Calculated properties

formula  space group  system  theory  computed Eg^dir [eV]  lab value
CdSnI4  -  isolated sheet  DFT (PBE)  2.161  -
rhombohedral MgSiN2  R3m, #160  -  DFT-LDA  1.829  MgSiN2 (Pna21): smallest direct gap = 6.35 eV (film, optical transmittance)
BiSbTe3  -  isolated sheet  HSE06@PBE  1.390  -
orthorhombic ZrTiO4  Cmmm, #65  -2.4% biaxial strain in the (100) plane  hybrid DFT (HSE06)  3.906  unstrained ZrTiO4 (alloy, Pbcn): band gap = 3.65 eV (diffuse reflectance at room temperature)
monoclinic Pb2MoO5  C2/m, #12  +3% uniaxial strain along [100], other dimensions held  optB88-vdW  2.969  -
In4Ga3AlN8  P-4  +3% biaxial strain in the (001) plane  DFT-LDA  0.547  -
wurtzite BN  -  +1% uniaxial strain along [1-100]  HSE06@PBE  9.960  BN (hexagonal (h-BN), P63/mmc): smallest direct gap = 6.45 eV (film, doped, 300 K, photocurrent excitation spectroscopy)
monoclinic HfZr3O8  Pm, #6  +2.4% biaxial strain in the (001) plane, other dimensions held  HSE06@PBE  6.322  -
rock-salt MgSe  Fm-3m  -  WC  2.518  MgSe (zinc blende, F-43m): band gap = 4.05 eV (300 K)
orthorhombic GaAlNP  Pmc2_1, #26  +1.5% biaxial strain in the (001) plane  RPBE+D3  0.367  -
W3MoO12  I4mm  -2.4% uniaxial strain along [110], other dimensions held  HSE06@PBE  1.999  -
tetragonal RbCuTiN2  P-4m2, #115  +1.6% biaxial strain in the (110) plane, other dimensions held  DFT (PBE)  1.181  -
PbCaZr2O6  P4/mmm  -  SCAN  3.188  -
corundum (Al2O3)  -  -  DFT (PBEsol)  6.030  band gap = 9.1 eV (corundum, 300 K, normal-incidence specular reflectance)
layered hexagonal AlN  P63/mmc  -  DFT (PBEsol)  3.316  AlN (F-43m): smallest direct gap = 5.93 eV (film, spectroscopic ellipsometry)
orthorhombic HfSn2SiO8  Pmmm, #47  -2% biaxial strain in the (001) plane  HSE06@PBE  3.867  -